First-principles data

LiC2HO2 [P-1] | HSE06 | cell parameter a: 3.383 Å | unit-cell parameter b: 4.979 Å | cell length c: 7.484 Å | mass density: 1.765 g/cm^3 | ⟨d_NN⟩: 1.312 Å | shortest interatomic distance d_min: 1.083 Å; vs experiment: a = 3.339, b = 4.93, c = 7.474 Å (120 K, X-ray diffraction, on the paper's own axes)